Calculated properties

compound & space group & system & method & remark & result & experiment \\
\hline
Cs2LiAg3F6 & C2, #5 & cell parameters taken from Cs2Na3LiF6 & DFT-HSE06 & - & calculated minimum direct band gap 3.420 eV & - \\
GaAl3N4 & Amm2, #38 & - & DFT-HSE06 & - & calculated minimum direct band gap 4.502 eV & Al0.75Ga0.25N (alloy, wurtzite, P63mc): band gap 5.25 eV (film, 300 K, deep-UV photoluminescence) \\
YAlF6 & Fm-3m, #225 & (001) plane strained biaxially by -3% & mBEEF & - & calculated minimum direct band gap 8.054 eV & - \\
MgZn2O3 & I-4m2, #119 & P = 8 GPa & DD-RSH-CAM & - & calculated minimum direct band gap 4.924 eV & MgZn2O3 (alloy, P63mc): band gap 3.99 eV (film, optical transmission) \\
PbHgS2 & Pmc2_1, #26 & - & evGW@r2SCAN & - & calculated minimum direct band gap 2.249 eV & - \\
Al5PAs3Sb & R3m & - & TASK & - & calculated minimum direct band gap 2.029 eV & - \\
TlSnBr3 & R-3, #148 & - & MVS & - & calculated minimum direct band gap 2.862 eV & - \\
SiP & R-3m & - & PBEsol0 & - & calculated minimum direct band gap 3.385 eV & SiP (Cmc21): band gap 1.71 eV \\
lithium indium diselenide (LiInSe2) & R-3m, #166 & - & DFT-PBEsol & - & calculated minimum direct band gap 1.023 eV & LiInSe2 (Pna21): band gap 2.83 eV (300 K, UV-vis-NIR transmission) \\
CaZr2SeO8 & Cmmm, #65 & - & MS-B86bl & - & calculated minimum direct band gap 1.749 eV & - \\
4H-silicon carbide & P6_3mc, #186 & - & MN12-SX & - & calculated minimum direct band gap 4.471 eV & SiC (3C, F-43m): smallest direct gap 6.0 eV (298 K) \\
15R-zinc sulfide & - & (0001) plane strained biaxially by +4.5%, remaining dimensions unchanged & HSEsol & doubtful: a label or description may not fit the structure that was computed & calculated minimum direct band gap 2.811 eV & unstrained ZnS (zincblende, F-43m): band gap 3.66 eV (300 K) \\
B3As2Sb & I-4m2, #119 & +6.75% shear deformation between [001] and [110] & SCAN & - & calculated minimum direct band gap 0.892 eV & - \\
Ga3AlSb4 & Amm2 & - & DD-RSH-CAM & - & calculated minimum direct band gap 0.843 eV & - \\
GeBiO2I & I4mm, #107 & - & mBJ & - & calculated minimum direct band gap 3.227 eV & - \\
InGa4PAs4 & R3m, #160 & P = 2 GPa & GW (G₀W₀@HSE06) & - & calculated minimum direct band gap 1.424 eV & - \\
MgAg2SnSe4 & I-42m & +0.5% biaxial strain in the (100) plane & HSEsol & - & calculated minimum direct band gap 0.967 eV; E_strained − E_unstrained 0.162 meV/atom; half-trace of the in-plane stress tensor (compression negative) 0.197 GPa & - \\
Mg8SeSTe6 & Pm, #6 & -2% uniaxial deformation along [010] & PBEsol+D3 & - & calculated minimum direct band gap 2.355 eV & - \\
SrGe2Se3 & P-3m1, #164 & - & DFT-HSE06 & - & calculated minimum direct band gap 1.326 eV; directionally averaged hole effective mass (harmonic mean) 0.314 m₀ & - \\
Pb3In2O5Se & P4/mmm, #123 & - & DFT (LDA) & doubtful: the gap is so narrow that the bands may be crossed or inverted & calculated minimum direct band gap 0.744 eV & - \\
HfS2 & Fd-3m & - & HSEsol & - & calculated minimum direct band gap 1.291 eV & - \\
low quartz (silica) & - & P = 8 GPa & DD-RSH-CAM & - & calculated minimum direct band gap 11.40 eV & SiO2 (P42/mnm) at ambient pressure: optical gap 8.75 eV (single crystal, 290 K, optical absorption threshold) \\
Ba3OS2 & P-3m1, #164 & +2.4% uniaxial deformation along [1-100] & LAK & - & calculated minimum direct band gap 2.688 eV & - \\
Mg3VO4 & P2/c, #13 & (100) plane strained biaxially by -3.6% & DFT-PBEsol & - & calculated minimum direct band gap 1.537 eV & - \\